Calculated properties

[LAK] H₂PbFe₂As₂O₁₀ (C2/m): largest spin moment on one atom = 4.213 μB
[PET-OMat-S (machine-learned potential)] PdPtNi₂ (R-3m): shear modulus (Hill average) = 81.66 GPa, Young's modulus (Hill average) = 215.2 GPa, elastic constant C11 = 319.7 GPa, elastic constant C12 = 146.3 GPa, elastic constant C13 = 124.5 GPa, elastic constant C33 = 341.8 GPa
[PET-OMat-S (machine-learned potential)] SnSi₂Ge₃ (Cm), Cm order: volume = 24.4 Å³/atom
[PBE] Zr₂V (P-6m2), on the lattice of Ti2V: calculated band gap = 0.00 eV
[LDA (VWN)] VOCl (Pmmn), -2.4% biaxial strain in the (001) plane: density of states within about 0.2 eV of the Fermi level = 1.053 states/eV per atom, spin polarisation near the Fermi level = 100 %, largest spin moment on one atom = 1.647 μB; vs observed: unstrained VOCl (orthorhombic, Pmmn): ordered moment 1.48 μB (for V, 4 K)
[PBEsol] HfZrTiSe₆ (P3m1) (remark: doubtful): density of states within about 0.2 eV of the Fermi level = 0.469 states/eV per atom
[r2SCAN+rVV10] Cd₃MnSe₄ (Pmm2): calculated band gap = 1.16 eV
[r2SCAN+rVV10] BN (P63/mmc): volume = 8.9 Å³/atom; vs observed: volume 9.04 Å³/atom (diffraction)